Crystal; Symmetry; Case; Method; Remark; Result; experiment
alpha-Pt2Si; -; at 7.5 GPa; r2SCAN meta-GGA; -; volumetric strain -3.019 %; -
CrB-type WB; -; -; DFT (PBEsol); -; "unit-cell parameter a 3.152 Å; cell length b 8.444 Å; unit cell dimension c 3.085 Å; theoretical density 15.75 g cm⁻³; mean distance to the closest neighbouring atom 2.086 Å"; a = 3.135, b = 8.454, c = 3.066 Å (on the paper's own axes), density 16 g/cm³ (β)
GaAl2P2As; P3m1; +1% biaxial strain in the (0001) plane; DFT-LDA; -; "hole eff. mass (directional harmonic avg.) 0.255 m_e; energy relative to the unstrained structure 2.367 meV atom⁻¹; average in-plane stress (σxx + σyy)/2 (tensile > 0) 1.820 GPa"; -
purple plague (AuAl2); Fm-3m; -; r2SCAN meta-GGA; -; volume per atom 18.1 Å^3/atom; volume 18.00 Å³/atom (diffraction)
TaAl; P-3m1; -; DFT (PBEsol); without LO-TO splitting; ω_max(Γ) 342 cm⁻¹; -
AlBP2; P-4m2; -2.25% biaxial strain in the (110) plane; PET-OMat-S (machine-learned potential); -; volume per atom 15.6 Å^3/atom; -
antifluorite Na2Se; -; -; DFT (PBEsol); -; "unit-cell parameter a 6.760 Å; theoretical density 2.687 g cm⁻³; mean distance to the closest neighbouring atom 2.927 Å; minimum first-shell distance around Na 2.927 Å; longest Na bond length in the first coordination shell 2.927 Å"; a = 6.823 Å (antifluorite), density 2.62 g/cm³ (298 K)
BN; F-43m; +2% biaxial strain in the (111) plane, other dimensions held; DFT (PBEsol); -; "hole eff. mass (directional harmonic avg.) 0.560 m_e; energy relative to the unstrained structure 14.79 meV atom⁻¹; average in-plane stress (σxx + σyy)/2 (tensile > 0) 19.53 GPa"; -
rock-salt SrO; Fm-3m; +1% biaxial strain in the (111) plane; GW (G₀W₀@PBE); -; calculated bandgap energy 4.87 eV; unstrained SrO (Fm-3m): band gap 5.7 eV
B2 InRh; -; -; DFT (PBE); -; volume per atom 17.2 Å^3/atom; volume 16.32 Å³/atom (diffraction)
CsSnP; P4/nmm; -; DFT (PBEsol); doubtful; electron effective mass m* 0.61 m_e; -
zinc-blende BP; F-43m; -4.5% biaxial strain in the (111) plane, other dimensions held; WC; -; hole eff. mass (directional harmonic avg.) 0.285 m_e; -